DFT results

Within rSCAN, TiCoSi (space group Pnma) is found to have a density of states within about 0.4 eV of the Fermi level of 0.749 states/eV per atom. Within PBEsol, wurtzite ZnSe (hexagonal wurtzite as starting point) is found to have a shear modulus (Hill average) of 28.11 GPa, a Young's modulus (Hill average) of 73.78 GPa, an elastic constant C11 of 105.8 GPa, an elastic constant C12 of 50.57 GPa and an elastic constant C13 of 38.28 GPa. As measured, ZnSe (F-43m) has a shear modulus of 29.1 GPa and a Young's modulus of 70.3 GPa. Within PBE, Y3Si2I (space group P-3m1) (remark: doubtful: it includes the strain energy of another functional's geometry) is found to have an energy of formation of -0.90 eV per atom. Within PBEsol, FeMnSSe (space group R3m) is found to have a density of states within about 0.2 eV of the Fermi level of 0.490 states/eV per atom, a mean Fermi velocity of 3.086 10⁵ m/s, a spin polarisation near the Fermi level of 46.76 % and a largest spin moment on one atom of 3.332 μB. Y3In2Al3N8 (space group Cm) was studied in PET-OMAD-S (machine-learned potential), where its energy of formation equals -0.99 eV per atom. Na2Ge2Se5 (space group Cmcm) (-2.4% uniaxial strain along [010], other dimensions held) was studied in MACE-MPA-0 (machine-learned potential), where its energy relative to the unstrained cell equals 1.083 meV/atom and its uniaxial stress, positive in tension equals -0.513 GPa. ordered Al1.5Ga0.5O3 (space group Cm) (+1.5% biaxial strain parallel to (010)) was studied in PBE, where its volume equals 10.3 Å³ per atom. Within LDA, TiTaSi2 (space group Immm) is found to have a density of states within about 0.2 eV of the Fermi level of 0.485 states/eV per atom and a mean Fermi velocity of 5.407 10⁵ m/s. Li4PCl (space group R-3m) was studied in PBEsol, where its density equals 1.466 g/cm³, its mean distance to the nearest neighbour equals 2.433 Å, its lattice constant a equals 4.183 Å, its lattice constant c equals 21.13 Å and its mean distance from the P site to its 8 nearest neighbours equals 2.421 Å. Within HSE06@PBE, W3MoSe6Te2 (space group Pmm2) (+2% uniaxial strain parallel to [001]) is found to have a computed smallest direct gap of 1.363 eV. Ba2SnTiSe6 (space group Pmm2) was studied in LDA, where its density of states within about 0.2 eV of the Fermi level equals 0.304 states/eV per atom. Within LDA, bromargyrite (AgBr) is found to have a static permittivity of 12.6. Measurements on it find a static permittivity of 12.5 (295 K). Within r2SCAN, Ga4S3Te3 (space group Immm) (at 2 GPa) is found to have a lattice constant a of 3.754 Å, a lattice constant b of 5.629 Å, a lattice constant c of 20.38 Å, a density of 5.845 g/cm³, a mean distance to the nearest neighbour of 2.608 Å and a shortest distance from S to its first shell of neighbours of 2.406 Å. Within r2SCAN+D3(BJ), delta-GaSe is found to have a hole mass (harmonic mean over directions) of 0.308 m_e. In the lab, GaSe (P63mc) shows a hole mass of 1.17 m_e (film, 3 layers, in the basal plane, room-temperature ARPES). Within GLLB-SC, 1T-HfS2 (space group P-3m1) (+1% uniaxial strain along [1-100]) (remark: doubtful) is found to have a mean electron mass of 0.62 electron masses. CdCl2 (space group R-3m) was studied in MACE-MPA-0+D3(BJ) (machine-learned potential), where its energy of formation equals -1.29 eV per atom. As measured, it has a formation enthalpy of -391.5 kJ/mol, or -1.353 eV/atom (298 K). GaB3As2Sb2 (space group P3m1) was studied in PBEsol, where its lattice constant a equals 3.672 Å, its lattice constant c equals 12.29 Å, its density equals 5.734 g/cm³, its mean distance to the nearest neighbour equals 2.177 Å, its shortest distance from As to its first shell of neighbours equals 2.079 Å and its longest distance from As to its first shell of neighbours equals 2.348 Å. A freestanding sheet of LaOBiS2 (biaxial strain ε∥ = +3%) was studied in r2SCAN+rVV10, where its ionization potential equals 5.64 eV. Within LDA, ordered Zr0.5Ti0.5O2 (space group Pmmn) is found to have a volume of 10.1 Å³ per atom. TiNb2CN2 (space group P-3m1) was studied in vdW-DF-cx (remark: doubtful: it includes the strain energy of another functional's geometry), where its energy of formation equals -1.44 eV per atom. Within LDA+U, HgF2 (space group Fm-3m) is found to have a Poisson's ratio (Hill average) of 0.417. CoNi2RhAl4 (space group Pmmm) was studied in SevenNet-l3i5 (machine-learned potential), where its energy of formation equals -0.76 eV per atom. ZnGeSb2 (space group I-42d) (on the lattice of ZnSnSb2) was studied in PBE, where its mean distance to the nearest neighbour equals 2.766 Å and its mean distance from the Ge site to its 4 nearest neighbours equals 2.779 Å. ordered Ge1.5Si1.5N4 (space group Pm) (-1.5% uniaxial strain parallel to [100]) was studied in PBE, where its longest distance from Si to its first shell of neighbours equals 1.777 Å and its mean transverse strain equals 0.426 %. Within PBEsol+D3(BJ), ZnGa2S4 (space group P-42m) is found to have an energy of formation of -0.84 eV per atom. Ge3C (space group P21/m) was studied in GFN1-xTB (tight binding), where its density of states within about 0.2 eV of the Fermi level equals 0.266 states/eV per atom. Within PBE, RuNiSi2 (space group P21) (+0.8% biaxial strain parallel to (100)) is found to have an energy relative to the unstrained cell of 1.636 meV/atom and a mean in-plane stress, positive in tension of 2.632 GPa. SrAl2HfO6 (space group P4/mmm) (lattice fixed to that of BaAl2HfO6) was studied in PBEsol, where its computed band gap equals 2.04 eV. Al5Co2MnPtNi (space group Pm) was studied in SevenNet-l3i5 (machine-learned potential), where its lowest optical phonon at the zone centre (negative if imaginary) equals 81.42 cm⁻¹. Within PBE, Ba2TaSnO6 (space group P4/mmm) (under an applied pressure of 2.5 GPa) is found to have a volume of 14.6 Å³ per atom. TiTaN2 (space group P3m1) (+2.4% biaxial strain in the (0001) plane, other dimensions held) was studied in PBEsol, where its density of states within about 0.2 eV of the Fermi level equals 0.692 states/eV per atom, its mean Fermi velocity equals 2.802 10⁵ m/s, its energy relative to the unstrained cell equals 18.20 meV/atom and its mean in-plane stress, positive in tension equals 9.992 GPa. SiC (space group P63/mmc) was studied in non-SCC DFTB (tight binding), where its energy relative to the R3m structure equals 1119 meV/atom.